Simulation summary

Within r²SCAN, ordered PtGe$_{0.125}$Si$_{0.875}$ (space group No. 6) is found to have a mean density of states in a window of roughly ±0.4 eV centred on E$_{F}$ of 0.236 states/eV per atom. Within r2SCAN+D3(BJ)-ATM, the (11-20) surface plane of KSrCO$_{3}$F (space group No. 187) (5.2 Å film) is found to have a calculated electronic band gap of 4.25 eV. In the lab, bulk KSrCO3F (P-6m2) shows an optical gap of 6.36 eV (single crystal, UV transmission cut-off wavelength). Within rev-vdW-DF2, a 2D slab of ZnPS$_{3}$ (space group No. 12) (1 layer) is found to have an electron affinity (EA) of 4.08 eV. Mercury substituting for indium (Hg$_\text{In}$) (site 1 of 6) in In$_{6}$PAs$_{3}$Sb$_{2}$ (space group No. 156) (4.17% Hg) was studied in PBE, where its mean density of states in a window of roughly ±0.4 eV centred on E$_{F}$ equals 0.477 states/eV per atom. The (010) surface plane of PdNiSi$_{2}$ (palladium nickel silicide) (space group No. 31) (10.7 Å film) was studied in PBE, where its calculated electronic band gap equals 0.00 eV. CdHgZr$_{2}$S$_{6}$ (cadmium mercury zirconium sulfide) (space group No. 155) was studied in SCAN (remark: doubtful: the cell and its end members may not have kept one structure), where its mixing enthalpy with respect to R-3c HgZrS$_{3}$ and R-3c CdZrS$_{3}$ equals 0.210 meV/atom. Within PBE, the (0001) surface plane of beta-silicon nitride (space group No. 176) (5.9 Å film) is found to have a specific surface energy of 2.58 J/m². Experiment gives Si3N4 (phase not stated) a mean surface energy of 1.8 J/m² (clean powder surface). Within PBE, hcp Mg (space group P63/mmc) is found to have a cell volume per atom of 22.9 Å3/atom. As measured, it has a volume of 23.79 Å³/atom (diffraction). Within LDA, the (11-20) surface plane of InAl$_{2}$P$_{2}$As (space group No. 156) (4.0 Å film) is found to have an electron affinity (EA) of 4.09 eV. Within SevenNet-l3i5 (machine-learned potential), N substituting for O (site 1 of 3) in Ta2O5 (space group Cmmm) (1 in 20) is found to have a substitution energy E$_{sub}$ of 5.07 eV. Within SevenNet-l3i5 (machine-learned potential), tungsten substituting for zirconium (W$_\text{Zr}$) in Zr$_{4}$Co$_{7}$Si$_{6}$ (zirconium cobalt silicide) (space group No. 229) (1 in 8) is found to have a substitution energy E$_{sub}$ of 1.93 eV. Within LDA, the (010) surface plane of hafnia (space group No. 18) (10.3 Å film) is found to have an ionization potential of 4.57 eV. Within PBEsol, the (100) surface plane of PdPtS$_{2}$ (palladium platinum sulfide) (space group No. 10) (15.3 Å film) is found to have an electron affinity (EA) of 5.39 eV. The (10-10) surface plane of 2H-Si$_{0.5}$Ge$_{0.5}$ (10.2 Å film, hydrogen-capped) was studied in SCAN (remark: doubtful: it includes the strain energy of another functional's geometry), where its E$_{surf}$ with the bulk solid and H$_{2}$ molecules as reference states equals 0.242 J/m². Within PBE, aluminum substituting for cadmium (Al$_\text{Cd}$) in MgCdSTe (space group No. 8) (under -0.5% of biaxial strain in the (11-20) plane (on the ordered crystal's own axes), 25% Al) is found to have a calculated largest spacing between adjacent energy levels near the Fermi level of 0.913 eV and a calculated E$_{gap}$ (HOMO-LUMO) of 0.000 eV. Within PBE+D3, a 2D slab of InAlS$_{3}$ (indium aluminum sulfide) (space group No. 8) (1 layer) is found to have an electron effective mass of 0.44 m₀.